With PET-OMat-S (machine-learned potential), we obtain for hexagonal tantalum disilicide a shear modulus (Hill average) of 128.6 GPa, a Young's modulus (Hill average) of 311.6 GPa, an elastic constant C11 of 337.2 GPa, an elastic constant C12 of 69.33 GPa, an elastic constant C13 of 102.8 GPa and an elastic constant C33 of 411.1 GPa. In the lab, TaSi2 (P6422) shows a shear modulus of 151 GPa (295 K, resonant ultrasound spectroscopy), a Young's modulus of 357 GPa, a C11 of 375.3 GPa (resonant ultrasound spectroscopy), a C12 of 78.4 GPa (resonant ultrasound spectroscopy), a C13 of 90.1 GPa (resonant ultrasound spectroscopy) and a C33 of 476.7 GPa (resonant ultrasound spectroscopy).
Calculations on CoCuPt$_2$NiAl$_5$ (Amm2) with DFT-HSE06 yield a density of states within about 0.4 eV of the Fermi level of 0.222 states/eV per atom, a spin polarisation near the Fermi level of -3.52 % and a largest spin moment on one atom of 1.537 μB.
Calculations on Cu substituting for Zn in Nb2MoZn (P4/mmm) (25% Cu) with DFT-PBEsol yield a density of states within about 0.4 eV of the Fermi level of 0.595 states/eV per atom.
Calculations on Bi$_{\mathrm{Si}}$ in Y$_2$Pd$_5$Si$_2$ (P4/mmm) (1 of 8 replaced) with DFT-r2SCAN yield a density of states within about 0.4 eV of the Fermi level of 0.321 states/eV per atom.
With HISS, we obtain for Zn$_{\mathrm{Sc}}$ (q = 0) (next to 1 Ni, 6 Sc and 7 Zn) in Sc$_6$NiZn$_5$ (Cmmm) (36 atoms/cell) a density of states within about 0.4 eV of the Fermi level of 0.450 states/eV per atom.
With SOGGA, we obtain for V$_{\mathrm{Ni}}$ (q = 0) (site 2 of 5) in MnNi$_{14}$Sn (P4/mmm) (vs. pure elements, 32 atoms/cell) (remark: doubtful: it includes the strain energy of another functional's geometry) a formation energy of 1.75 eV.
Calculations on titanium(IV) sulfide (TiS$_2$) (I4$_1$/amd) with DFT-HSE06 yield a calculated widest gap near the Fermi level of 0.248 eV and a calculated gap between filled and empty levels of 0.248 eV. Measurements on TiS2 (1T, P-3m1) find a band gap of 0.17 eV.
Calculations on the B2 GdAl (110) surface (thickness t = 7.6 Å) with DFT-HSE06 yield a density of states within about 0.2 eV of the Fermi level of 0.407 states/eV per atom, a spin polarisation near the Fermi level of 35.98 % and a largest spin moment on one atom of 7.105 μB.
With DFT-r2SCAN, we obtain for Au$_8$Al (I4/mmm) a volume of 17.2 Å³ per atom.
With DFT-PBEsol, we obtain for the (11-20) surface of chromium aluminum carbide (Cr$_2$AlC) (R-3m) (thickness t = 7.0 Å) a density of states within about 0.2 eV of the Fermi level of 0.855 states/eV per atom, a spin polarisation near the Fermi level of 18.02 % and a largest spin moment on one atom of 2.064 μB.
With DFT (LDA), we obtain for the BaPd$_2$Au (10-10) surface (R-3m) (thickness t = 8.0 Å) a density of states within about 0.2 eV of the Fermi level of 0.488 states/eV per atom.
Calculations on BaSr$_2$Te$_3$ (C2/c) with MACE-MPA-0 (machine-learned potential) yield an elastic Debye temperature of 200.2 K.
With BLYP, we obtain for Ni$_5$Sn (R32) a density of states within about 0.4 eV of the Fermi level of 1.487 states/eV per atom, a spin polarisation near the Fermi level of -10.21 % and a largest spin moment on one atom of 0.147 μB.
With r2SCAN+D3(BJ), we obtain for a 2D slab of γ-indium monoselenide (R3m) (1 ML) a cleavage energy of 0.26 J/m².
With DFT-PBEsol, we obtain for Pb$_{\mathrm{Ga}}$ (9-fold site) in SrPt$_6$Ga$_4$ (P-6m2) (1 of 12 replaced) a density of states within about 0.4 eV of the Fermi level of 0.381 states/eV per atom.
Calculations on the (0001) surface of Au2In3 (P63/mmc) (13.2 Å film) with DFT-PBEsol yield a work function of 3.85 eV.
With DFT-HSE06, we obtain for the (101) surface of Hf5SnSb2 (I4/mcm) (10.0 Å film) (remark: doubtful: it includes the strain energy of another functional's geometry) a surface energy of 1.30 J/m².
Calculations on a neutral Rh-on-Ir antisite in IrRh2Ni5 (I4/mmm) (32-atom cell, from the pure elements) with SevenNet-l3i5 (machine-learned potential) yield a formation energy of -0.11 eV.
Calculations on ordered Ba$_{0.5}$Sr$_{0.5}$O (Cmmm) with MACE-MPA-0 (machine-learned potential) yield a volume of 26.2 Å³ per atom.
With DFT-HSE06, we obtain for v$_{\mathrm{Ta}}$ (q = 0) (next to 5 Ge, 8 Ta and 2 V) in Ta$_9$VGe$_6$ (Amm2) (32 atoms/cell) a density of states within about 0.4 eV of the Fermi level of 0.401 states/eV per atom.
Calculations on the Pb$_2$Sn$_2$S$_3$Se (110) surface (P4mm) (thickness t = 14.7 Å) with DFT-r2SCAN yield a surface energy of 0.18 J/m².
With DFT-HSE06, we obtain for the BaMgBiH (11-20) surface (P3m1) (thickness t = 9.6 Å) a surface energy of 0.55 J/m².
Calculations on Br$_{\mathrm{S}}$ (next to 3 Pt) in Sn$_2$Pt$_3$S$_2$Se$_8$ (P3m1) (1 of 6 replaced) with r2SCAN+D3(BJ) yield a density of states within about 0.4 eV of the Fermi level of 0.200 states/eV per atom.
With r2SCAN+rVV10, we obtain for a 2D slab of silicon ditelluride (SiTe$_2$) (P2$_1$/c) (2 layers thick) a cleavage energy of 0.27 J/m².